DFT results

## Zr2TiN3 in Immm
HISS results
volume per atom: 11.0 A^3/atom

## rhombohedral In4PSb3 in R3m, no. 160, on the lattice of Ga4PSb3
HSE06 results
remark: doubtful
calculated VBM–CBM gap: 0.22 eV

## MgYAu2Zn2 in P-3m1
PET-OMAD-S (machine-learned potential) results
volume per atom: 18.4 A^3/atom

## GaAl2As3 in I-4m2, +2% uniaxial strain along [001]
r2SCAN results
ΔE vs. the undeformed cell: 2.438 meV atom⁻¹
uniaxial tensile stress (negative in compression): 1.725 GPa

## tetragonal SnGe2SiTe8 in P-4, no. 81
HSE06 results
calculated minimum vertical band gap: 0.663 eV

## tetragonal ZrHfGe2O8 in I-4m2, no. 119, +3% biaxial strain in the (100) plane
r2SCAN results
wavenumber of the lowest-lying optical phonon at the Brillouin zone centre (negative if imaginary): 127.7 cm^-1
average high-frequency dielectric constant: 4.152
direction-averaged n(0): 2.038

## orthorhombic Al2PNbO8 in Cmmm, no. 65
r2SCAN results
ρ: 4.641 g cm⁻³
mean NN distance: 1.797 Å
lattice parameter a: 6.118 Å
b lattice parameter: 6.220 Å
lattice parameter c: 5.751 Å
Nb-site bond length averaged over the 6 nearest neighbours: 1.972 Å

## trigonal SnGe6Si in P3m1, no. 156, at 0.5 GPa
revTPSS results
calculated VBM–CBM gap: 0.00 eV

## IrN2 in P21/c
r2SCAN results
calculated VBM–CBM gap: 0.50 eV

## orthorhombic Al3BP3As in Pmm2, no. 25, -1.5% biaxial strain in the (001) plane
MACE-MPA-0 (machine-learned potential) results
ΔE vs. the undeformed cell: 3.078 meV atom⁻¹
mean in-plane stress (negative in compression): -1.741 GPa

## scheelite-type ScVO4 in I41/a, +2% biaxial strain in the (110) plane
TASK results
calculated VBM–CBM gap: 2.94 eV
expt.: unstrained ScVO4 (I41/amd): optical gap 3.49 eV (77 K, lowest band of the luminescence excitation spectrum)

## NiZrF6 in Fm-3m, +1.5% biaxial strain in the (001) plane, other dimensions held
PBEsol+DMFT results
maximum PM-phase persistent d-shell moment: 1.938 Bohr magnetons
largest unscreened (instantaneous) d-shell local moment: 1.954 Bohr magnetons